Simulation summary

Within PBE0@PBE, the (0001) surface of β-Si3N4 [P63/m] (7.3 Å film) is found to have an E_vac − E_VBM of 7.07 eV.
The (11-20) surface of CdZnO2 [P3m1] (6.8 Å film) was studied in DFT (LDA), where its E_vac − E_VBM equals 6.03 eV.
A (100) film of SiO2 (about 8 Å thick, with S for the outermost O) was studied in DFT (PBEsol), where its E_vac − E_VBM equals 6.63 eV.
In the lab, the (110) surface of InP (F-43m) shows an ionisation energy of 5.85 eV ((110) face, photoemission). The (110) surface of zinc-blende InP [F-43m] (8.3 Å film) was studied in HSE06@PBE, where its E_vac − E_VBM equals 5.61 eV.
A sheet of BiSbTe3 [R3m] (2 layers) was studied in PBE+D3(BJ) (remark: doubtful), where its E_vac − E_VBM equals 4.83 eV.
A sheet of SnGeSb4Te8 [C2/m] (1 layer) was studied in rev-vdW-DF2, where its E_vac − E_VBM equals 4.93 eV.
Within DFT (PBE), a (11-20) film of InN (indium nitride) (about 7 Å thick, with Ga for the outermost In) is found to have an E_vac − E_VBM of 5.65 eV.
The (0 1 0) face of Nb2AsP [Imm2] (3.4 Å film) was studied in WC, where its E_vac − E_VBM equals 4.86 eV.
The (1 1 0) face of rock salt YN (10.3 Å film) was studied in hybrid DFT (HSE06), where its E_vac − E_VBM equals 3.43 eV.
Experiment gives GaAs (F-43m) an ionisation energy of 5.56 eV. The (10-10) surface of wurtzite GaAs [P63mc] (13.9 Å film) was studied in HSE06@PBE, where its E_vac − E_VBM equals 5.21 eV.
In the lab, ZnSe (F-43m) shows an ionisation energy of 6.7 eV (sum of band gap and electron affinity). The (10-10) face of hexagonal ZnSe (7.0 Å film) was studied in HSE06@PBE, where its E_vac − E_VBM equals 6.41 eV.
Within PBE+D3(BJ), a sheet of In3Se2S [Cm] (2 layers) is found to have an E_vac − E_VBM of 5.75 eV.
The (1 0 0) face of ZrO2 (zirconium oxide) [P4_2/nmc] (9.1 Å film) was studied in HSEsol, where its E_vac − E_VBM equals 6.11 eV.
The (1 1 0) face of CsKTe3 (cesium potassium telluride) [Cmc2_1] (6.9 Å film) was studied in PW91, where its E_vac − E_VBM equals 4.17 eV.
Within DFT (PBE), a sheet of Sn2SSe [Pmc2_1] (1 layer) (remark: doubtful) is found to have an E_vac − E_VBM of 4.56 eV.
In the lab, BaS (cubic, Fm-3m) shows an ionisation energy of 4.9 eV (298 K, photoelectric threshold). Within DFT (PBEsol), the (1 1 0) face of B1 BaS (6.7 Å film) is found to have an E_vac − E_VBM of 3.48 eV.
The (001) surface of wulfenite (PbMoO4) [I41/a] (12.0 Å film) was studied in B3LYP, where its E_vac − E_VBM equals 8.04 eV.
Within rev-vdW-DF2, the (1 0 0) face of In3PAs2 [I-4m2] (6.4 Å film) is found to have an E_vac − E_VBM of 5.01 eV.
Within DFT (PBE), a sheet of tolbachite (CuCl2) [C2/m] (2 layers) is found to have an E_vac − E_VBM of 6.60 eV.
The (0 0 1) face of HfZrO4 (hafnium zirconium oxide) [P2_1/m] (21.4 Å film) was studied in RPBE (remark: doubtful: the cells may differ in a second way, such as a distortion that only some of them made, so their differences needn't come from the stated change), where its E_vac − E_VBM equals 5.52 eV.
Within HSE06@PBE, the (11-20) face of ZnSiN2 [R3m] (6.2 Å film) is found to have an E_vac − E_VBM of 6.63 eV.
Within PBE+D3(BJ), the (010) surface of SnSiO4 [Cmmm] (12.9 Å film) is found to have an E_vac − E_VBM of 7.25 eV.
In the lab, In2O3 (Ia-3) shows an ionisation energy of 8.15 eV. The (0001) face of corundum-type In2O3 [R-3c] (4.9 Å film) was studied in r²SCAN+rVV10, where its E_vac − E_VBM equals 5.82 eV.
The (110) surface of SnGeO4 [I41md] (4.6 Å film) was studied in DFT (LDA), where its E_vac − E_VBM equals 8.50 eV.
In experiments on NaCl (Fm-3m), the ionisation energy is 8.54 eV (photoelectric threshold). Within HSE06@PBE, the (1 1 0) face of rock salt NaCl (12.1 Å film) is found to have an E_vac − E_VBM of 7.33 eV.
The (1 0 0) face of Ba2SnPbO6 (barium tin lead oxide) [I4/m] (5.9 Å film) was studied in DFT (PBEsol), where its E_vac − E_VBM equals 5.36 eV.
A (11-20) film of LaLuO3 (about 8 Å thick (on the ordered crystal's own axes)) was studied in DFT (PBE), where its E_vac − E_VBM equals 4.17 eV.
Within DFT (PBEsol), the (1 0 0) face of Sc3InN4 (scandium indium nitride) [I4/mmm] (9.0 Å film) is found to have an E_vac − E_VBM of 4.04 eV.
A sheet of GeC was studied in revTPSS, where its E_vac − E_VBM equals 4.88 eV.
Within DFT (PBE), the (0 0 1) face of CsI3 (cesium iodide) [Pnma] (10.5 Å film) is found to have an E_vac − E_VBM of 6.03 eV.
Within DFT (PBE), the (010) surface of FeNiB2 [P21/m] (7.5 Å film) (remark: doubtful) is found to have an E_vac − E_VBM of 5.09 eV.
Within DFT (r2SCAN), the (1 0 0) face of Te8Se [C2] (14.8 Å film) is found to have an E_vac − E_VBM of 4.82 eV.